DFT results

r²SCAN gives WBe2C2 (P-3m1) a shear modulus of 228 GPa and a Young's modulus of elasticity of 538 GPa.
r²SCAN+U gives CoMgNiO4 (Imma, #74) a magnetic moment per atom of 0.0 μ_B/atom.
r²SCAN gives Mn3Nb3Si2Zn (P-62c, #190) a shear modulus of 95 GPa and a Young's modulus of elasticity of 236 GPa.
r²SCAN predicts that YCrMoN4 (Pmmn) has a mass density of 6.07 g/cm³, a formation energy with respect to competing phases of 124 meV atom⁻¹, a cohesive energy per atom of 5.55 eV/atom and a density of states at the Fermi energy of 0.18 per eV per atom.
r²SCAN gives Ti4VMoC3N3 (P63mc) a bulk elastic modulus of 305 GPa.
r²SCAN gives the CoMnSi(10-11) surface (P-62m, #189) a γ_surf of 2.0 J/m^2.
r²SCAN+rVV10 gives NdS2 (P21/c, #14) a mass density of 5.27 g/cm³ and a formation energy with respect to competing phases of -5 meV atom⁻¹. In the lab, NdS2 (tetragonal) shows a density of 5.34 g/cm³.
r²SCAN+rVV10 predicts that FrNdCdPo2Te (Cmcm) has a formation energy per atom of -1.2 eV/atom.
r²SCAN gives O5TaY2 (Cm, #8) a formation energy per atom of -3.5 eV/atom.
r²SCAN+rVV10 predicts that AlAs2Ti (Pnnm, #58) (remark: the magnetic order is undecided) has a magnetic moment per atom of 0.0 μ_B/atom.
r²SCAN gives AuFeNi2 (Cmcm, #63) a cell volume per atom of 13 Å³/atom.
r²SCAN gives NRe (P-3m1, #164) a calculated bandgap energy of 0.0 eV.
r²SCAN gives FeNi2 (Cmmm) a largest local moment of 3.07 μ_B, a J_s of 1.56 T, a magnitude of the spin polarization at the Fermi level of 65 % and an energy of the lowest non-ferromagnetic order relative to the ferromagnetic state of 80 meV per magnetic atom. In the lab, FeNi2 (alloy, Fm-3m) shows a saturation moment per atom of 1.444 μB (2 K, SQUID).
r²SCAN predicts that C3Ti2W3 (R-3m, #166) has a magnetic moment per atom of 0.0 μ_B/atom.
r²SCAN predicts that GaN4Ti8 (I4/m, #87) has a mass density of 5.20 g/cm³, a formation energy with respect to competing phases of 49 meV atom⁻¹, a cohesive energy per atom of 5.96 eV/atom and a density of states at the Fermi energy of 0.51 per eV per atom.
r²SCAN predicts that O6TeZn3 (C2/c, #15) has a cell volume per atom of 11 Å³/atom.
r²SCAN+rVV10 gives BaO4S (P4/nmm, #129) a mass density of 4.58 g/cm³, a formation energy with respect to competing phases of 133 meV atom⁻¹ and a cohesive energy per atom of 5.16 eV/atom. In experiments on BaO4S (Pnma), the density is 4.499 g/cm³ (293 K) and the cohesive energy is 2929 kJ/mol, or 5.06 eV per atom (298 K, standard enthalpy of atomisation).
r²SCAN+rVV10 predicts that Se3Y2 (R-3c, #167) has a magnetic moment per atom of 0.0 μ_B/atom.
r²SCAN predicts that CoPd8Sc2Ti (P4/mmm, #123) has a formation energy per atom of -0.7 eV/atom.
r²SCAN predicts that Ga2Mo4Ti (Pm, #6) has a cell volume per atom of 15 Å³/atom.
r²SCAN+U gives Cu2GeO6Si (Pmmn, #59) a cell volume per atom of 12 Å³/atom.
r²SCAN+rVV10 predicts that GeSi2Te5 (Pc, #7) has a magnetic moment per atom of 0.0 μ_B/atom.
r²SCAN, harmonic gives CTh (P-3m1, #164) a minimum optical phonon frequency at q = 0 (r2SCAN, imaginary given as negative) of -91 cm-1, a maximum Γ-point phonon frequency ω_max (r²SCAN, no non-analytic term correction) of 517 cm-1, a lowest phonon frequency at cell-doubling wave vectors from r2SCAN (negative values denote imaginary modes) of 14 cm-1, a frequency of the most unstable phonon mode from r2SCAN (negative, or 0 if all modes are stable) of -91 cm-1 and a maximum phonon frequency (r2SCAN) of 524 cm-1.
r²SCAN+U gives MnFeF6 (P-1) a largest local moment of 4.03 μ_B, a J_s of 0.12 T and an energy of the lowest non-ferromagnetic order relative to the ferromagnetic state of -53 meV per magnetic atom.
r²SCAN predicts that CrMoSi4 (Cmmm, #65) has a cell volume per atom of 13 Å³/atom.
HSE06 predicts that Fe2PSc (Fm-3m, #225) has a calculated bandgap energy of 1.3 eV.
r²SCAN+U predicts that K2LiTi5O12 (P1) (remark: the magnetic order is undecided) has a magnetic moment per atom of 0.1 μ_B/atom.
r²SCAN predicts that B2Ru3Ti (P-62m, #189) has a cell volume per atom of 11 Å³/atom.
derived from r²SCAN and from the RPA on formation and cohesion (on r²SCAN's orbitals) predicts that Pd4Al3Ge (R3) has a discrepancy in energy of formation between the random-phase approximation and the exchange-correlation functional of 0.03 eV/atom.
r²SCAN+U predicts that F2O4Ru2V (Pnnm, #58) has a formation energy per atom of -1.8 eV/atom.
r²SCAN gives ScCo2Pt (Pmmn) a cell volume per atom of 15 Å³/atom.
r²SCAN predicts that TiBe (Pm-3m) has a shear modulus of 83 GPa and a Young's modulus of elasticity of 205 GPa.